[r²SCAN+rVV10] RbTiF4 (Pmma): maximum on-site magnetic moment = 0.68 Bohr magnetons, magnetization = 0.00 T, energy of the lowest non-ferromagnetic order relative to the ferromagnetic state = -29 meV per magnetic atom
[DFT (r2SCAN)] MnPtBe2 (F-43m): maximum on-site magnetic moment = 3.41 Bohr magnetons, magnetization = 0.86 T, magnitude of the spin polarization at the Fermi level = 21 %, energy of the lowest non-ferromagnetic order relative to the ferromagnetic state = 44 meV per magnetic atom
[r²SCAN+U] F6 Fe1 Ti1 (P-1): maximum on-site magnetic moment = 3.48 Bohr magnetons, magnetization = 0.00 T, energy of the lowest non-ferromagnetic order relative to the ferromagnetic state = 0.0 meV per magnetic atom
[DFT (r2SCAN)] Eu1 P1 Se3 (P2_1/c): maximum on-site magnetic moment = 6.88 Bohr magnetons, magnetization = 0.62 T, energy of the lowest non-ferromagnetic order relative to the ferromagnetic state = 1 meV per magnetic atom
[HSE06+D3] Cr2CCl2 (P-3m1): maximum on-site magnetic moment = 2.53 Bohr magnetons, magnetization = 0.00 T
[r²SCAN+U] K2WCl4 (P4/mmm): maximum on-site magnetic moment = 2.31 Bohr magnetons, magnetization = 0.00 T, energy of the lowest non-ferromagnetic order relative to the ferromagnetic state = -147 meV per magnetic atom
[DFT (r2SCAN)] Fe1 Hg4 Se5 (Cm) (remark: the magnetic order is undecided): maximum on-site magnetic moment = 3.37 Bohr magnetons, magnetization = 0.00 T, magnitude of the spin polarization at the Fermi level = 0.0 %
[DFT (r2SCAN)] Ba2Mn2CuGaP4 (P-4m2): maximum on-site magnetic moment = 3.66 Bohr magnetons, magnetization = 0.00 T, magnitude of the spin polarization at the Fermi level = 11 %
[DFT (r2SCAN)] Cr4 Ga1 Ge2 V1 (I4/mcm): maximum on-site magnetic moment = 3.02 Bohr magnetons, magnetization = 0.00 T, magnitude of the spin polarization at the Fermi level = 0.0 %, energy of the lowest non-ferromagnetic order relative to the ferromagnetic state = -265.5 meV per magnetic atom
[DFT (r2SCAN)] Mn1 Ni4 Sc1 (F-43m): maximum on-site magnetic moment = 4.04 Bohr magnetons, magnetization = 0.86 T, magnitude of the spin polarization at the Fermi level = 71 %
[r²SCAN+U] nickel orthotellurate (Ni3TeO6) (C2): maximum on-site magnetic moment = 1.69 Bohr magnetons, magnetization = 0.00 T, energy of the lowest non-ferromagnetic order relative to the ferromagnetic state = -31 meV per magnetic atom; vs measured: Ni3TeO6 (R3): ordered moment = 1.93 μB (for Ni, taken as equal on the three Ni sites, at 1.5 K, by neutron diffraction, on a powder)
[DFT (r2SCAN)] Mn2 Mo1 O6 Sc1 (R3): maximum on-site magnetic moment = 3.99 Bohr magnetons, magnetization = 0.00 T, energy of the lowest non-ferromagnetic order relative to the ferromagnetic state = -54.5 meV per magnetic atom
[DFT (r2SCAN)] SrRuO3 (Pnma): maximum on-site magnetic moment = 1.13 Bohr magnetons, magnetization = 0.38 T, magnitude of the spin polarization at the Fermi level = 100 %, energy of the lowest non-ferromagnetic order relative to the ferromagnetic state = 81 meV per magnetic atom; vs measured: ordered moment = 1.4 μB (for Ru, neutron powder diffraction), saturation magnetisation = 0.25 T (orthorhombic, 0 K)
[DFT (PBE)] Co1 Sb4 Sc2 (P-4m2): maximum on-site magnetic moment = 0.18 Bohr magnetons, magnetization = 0.02 T, magnitude of the spin polarization at the Fermi level = 14 %, energy of the lowest non-ferromagnetic order relative to the ferromagnetic state = 0.0 meV per magnetic atom
[DFT (PBE)] Cr3 K1 S5 (C2/m): maximum on-site magnetic moment = 2.65 Bohr magnetons, magnetization = 0.00 T, energy of the lowest non-ferromagnetic order relative to the ferromagnetic state = -47 meV per magnetic atom
[r²SCAN+U] Cr1 F6 K1 Ni1 (F-43m): maximum on-site magnetic moment = 2.44 Bohr magnetons, magnetization = 0.48 T, energy of the lowest non-ferromagnetic order relative to the ferromagnetic state = 12.6 meV per magnetic atom